{"formula": "BiNbO4 (bismuth niobium oxide)", "sg": "Pbcn", "case": "in the BiVO4 lattice", "xc": "r2SCAN meta-GGA", "remark": "without LO-TO splitting", "highest optical phonon frequency at Γ [cm⁻¹]": 780, "expt.": "unstrained BiNbO4 (Pnna): highest zone-centre phonon 894 cm⁻¹ (powder, Raman scattering at room temperature)"}
{"formula": "ScIrPtSn intermetallic", "sg": "I-4m2", "xc": "HSE06 hybrid DFT", "remark": "without LO-TO splitting", "highest optical phonon frequency at Γ [cm⁻¹]": 287}
{"formula": "CoB (cobalt boride)", "sg": "Pnma", "case": "sheared by +1.5% between the [001] and [010] axes", "xc": "DFT (PBEsol)", "remark": "without LO-TO splitting", "highest optical phonon frequency at Γ [cm⁻¹]": 723}
{"formula": "ordered ZnS0.5Se0.5", "sg": "P-4m2", "xc": "MACE-MPA-0 (machine-learned potential)", "remark": "without LO-TO splitting", "highest optical phonon frequency at Γ [cm⁻¹]": 297}
{"formula": "ordered GeAs0.25P0.75", "sg": "I4mm", "case": "at p = 6 GPa", "xc": "MACE-MPA-0 (machine-learned potential)", "remark": "without LO-TO splitting", "highest optical phonon frequency at Γ [cm⁻¹]": 314}
{"formula": "BaSrSn2Se6 (barium strontium tin selenide)", "sg": "Amm2", "xc": "DFT (PBEsol)", "remark": "without LO-TO splitting", "highest optical phonon frequency at Γ [cm⁻¹]": 170}
{"formula": "Co3Ni", "sg": "Pm-3m", "case": "at 3 GPa", "xc": "MEAM (force field)", "remark": "without LO-TO splitting", "highest optical phonon frequency at Γ [cm⁻¹]": 289}
{"formula": "MoS3", "sg": "Pbcn", "xc": "DFT (PBEsol)", "remark": "without LO-TO splitting", "highest optical phonon frequency at Γ [cm⁻¹]": 549}